Calculated properties

trigonal Mg2SrCl6 [P-31m]
functional: r2SCAN+rVV10
mean atomic volume: 24.9 Å^3/atom

Ce4Te3S4 [C2/m]
functional: r2SCAN+rVV10
mean atomic volume: 31.1 Å^3/atom

cubic ZrRaO3 [Pm-3m]
functional: DFT-r2SCAN
mean atomic volume: 15.3 Å^3/atom

orthorhombic InHg2CuS4 [Pmn2_1]
functional: DFT-r2SCAN
mean atomic volume: 23.5 Å^3/atom

tetragonal CuPdZr [I4mm]
functional: DFT-r2SCAN
mean atomic volume: 16.3 Å^3/atom

chalcopyrite GaCuSe2
functional: r2SCAN+rVV10
mean atomic volume: 21.6 Å^3/atom
observed: volume 21.76 Å³/atom (293 K, diffraction)

orthorhombic RuSn3Ag8Te4S8 [Fmm2]
functional: r2SCAN+rVV10
mean atomic volume: 25.9 Å^3/atom

AgAlSnS4 [P4122]
functional: DFT-r2SCAN
mean atomic volume: 20.7 Å^3/atom

AlSiCN [R3m]
functional: DFT-HSE06
mean atomic volume: 10.4 Å^3/atom

B2 LuZn [Pm-3m]
functional: DFT-r2SCAN
mean atomic volume: 20.7 Å^3/atom
observed: volume 21.27 Å³/atom (diffraction)

CsCl-type AgLi
functional: DFT-r2SCAN
mean atomic volume: 15.5 Å^3/atom
observed: volume 15.90 Å³/atom (diffraction)

Ca4Ta6O19 [I23]
functional: DFT-HSE06
mean atomic volume: 13.7 Å^3/atom

triclinic V7CrLa8O32 [P1]
functional: DFT-HSE06
mean atomic volume: 13.9 Å^3/atom

cubic HgMg3S4 [P-43m]
functional: r2SCAN+rVV10
mean atomic volume: 23.2 Å^3/atom

cubic MoNb [Pm-3m]
functional: DFT-r2SCAN
mean atomic volume: 16.7 Å^3/atom

rock salt SrS
functional: r2SCAN+rVV10
mean atomic volume: 27.2 Å^3/atom
observed: volume 27.26 Å³/atom (diffraction)

hexagonal VZr27Te26 [P-6m2]
functional: DFT-r2SCAN
mean atomic volume: 24.2 Å^3/atom

rhombohedral Sc5SiTe4 [R-3m]
functional: r2SCAN+rVV10
mean atomic volume: 24.4 Å^3/atom

wurtz-stannite CdLi2GeS4
functional: r2SCAN+rVV10
mean atomic volume: 21.0 Å^3/atom
observed: volume 21.10 Å³/atom (296 K, diffraction)

YOs2Si2 [I4/mmm]
functional: DFT-r2SCAN
mean atomic volume: 16.7 Å^3/atom

tetragonal BeCu2GeTe4 [I-42m]
functional: r2SCAN+rVV10
mean atomic volume: 25.3 Å^3/atom

monoclinic UMgPb2O6 [P2_1/c]
functional: DFT-r2SCAN
mean atomic volume: 14.1 Å^3/atom

Sc3Se4 [C2/m]
functional: r2SCAN+rVV10
mean atomic volume: 22.6 Å^3/atom

triclinic Fe3MnBi4O12 [P1]
functional: DFT-r2SCAN
mean atomic volume: 12.4 Å^3/atom